Calculated properties

NbAu3 [P4/mmm, #123] by LDA => average volume per atom 16.8 Å³/atom
Ba2AuP [Fm-3m, #225] by PET-MAD-S 1.6 (machine-learned potential) => average volume per atom 30.5 Å³/atom
KLi2F3 [Immm], -1.6% biaxial strain in the (010) plane by HISS => average volume per atom 11.3 Å³/atom
In3Ga5Se5S3 [P3m1, #156], external pressure of 3 GPa by r2SCAN+D3(BJ) => average volume per atom 23.3 Å³/atom
trilithium niobate (Li3NbO4) [I4/mmm, #139] by r2SCAN => average volume per atom 8.9 Å³/atom; vs measured: Li3NbO4 (C2/m): volume = 9.39 Å³/atom (20 K, diffraction)
Nb2MoPd [P4/mmm, #123] by HSE06 => average volume per atom 16.5 Å³/atom
Ca8SnGeP2 [I4/mmm] by MACE-MPA-0 (machine-learned potential) => average volume per atom 29.9 Å³/atom
2H-carborundum [P6_3mc, #186], +0.8% (11-20) biaxial strain by PBEsol => average volume per atom 10.5 Å³/atom; vs measured: unstrained SiC (P63mc): volume = 10.34 Å³/atom (diffraction)
Cu2GeS2Se [Imm2, #44], -1% (001) biaxial strain by r2SCAN => average volume per atom 19.2 Å³/atom
MoW3S4Se4 [P1, #1] by PET-MAD-S 1.6+D3(BJ) (machine-learned potential) => average volume per atom 19.3 Å³/atom
RhPt2Zn [I-4m2, #119] by rev-vdW-DF2 => average volume per atom 14.6 Å³/atom
LuScHf2Ge8 [Cm, #8] by r2SCAN => average volume per atom 18.4 Å³/atom